Computed values

With DFT-PBE, we obtain for PtNi3Al4 [R3, no. 146] an average volume per atom of 13.1 A^3/atom.

With DFT-r2SCAN, we obtain for Ti2ZrMoC4 [C2/m, no. 12] (+0.75% biaxial strain in the (001) plane) an average volume per atom of 11.0 A^3/atom.

Calculations on In5AlP6 [Pm] (+2% biaxial strain in the (001) plane) with DFT-PBE yield an average volume per atom of 26.2 A^3/atom.

With SCAN, we obtain for CoAg [P-6m2, no. 187] an average volume per atom of 14.2 A^3/atom.

Calculations on InTaSe4 [P-6m2, no. 187] (at 1 GPa) with PBE+D3(BJ) yield an average volume per atom of 22.1 A^3/atom.

Calculations on η-AuSn4 [Ccce, no. 68] with DFT-PBE yield an average volume per atom of 26.1 A^3/atom. In experiments on AuSn4 (Aea2), the volume is 24.84 Å³/atom (diffraction).

Calculations on ordered AlP0.4As0.6 [I-4m2, no. 119] with MACE-MPA-0 (machine-learned potential) yield an average volume per atom of 22.2 A^3/atom.

With DFT-PBEsol, we obtain for GeSiCSn [Pmm2] (at 20 GPa) an average volume per atom of 15.2 A^3/atom.

Calculations on LaNiGa2 [Cmmm, no. 65] (+1.2% uniaxial strain along [010]) with DFT-PBE yield an average volume per atom of 20.2 A^3/atom.

With PET-OMAD-S (machine-learned potential), we obtain for In2BPSb2 [P3m1] an average volume per atom of 25.5 A^3/atom.

Calculations on WMo2Si6 [C222, no. 21] (-4.5% uniaxial strain along [010]) with DFT-PBEsol yield an average volume per atom of 12.9 A^3/atom.

Calculations on TiPtSi [Pnma] with PET-MAD-S 1.6 (machine-learned potential) yield an average volume per atom of 14.8 A^3/atom.

Calculations on GeSi5 [I-4m2, no. 119] with PET-OMAD-S (machine-learned potential) yield an average volume per atom of 20.4 A^3/atom.

With DFT-r2SCAN, we obtain for NbO [Pm-3m] (-2% biaxial strain in the (001) plane) an average volume per atom of 12.1 A^3/atom. Experimentally, unstrained NbO (Pm-3m) has a volume of 12.44 Å³/atom (diffraction).

Calculations on Mo5Ni [Cmmm, no. 65] (at 7.5 GPa) with EAM (force field) yield an average volume per atom of 14.7 A^3/atom.

Calculations on BaCaTi2O6 [I-42m, no. 121] with PBE+U yield an average volume per atom of 12.5 A^3/atom.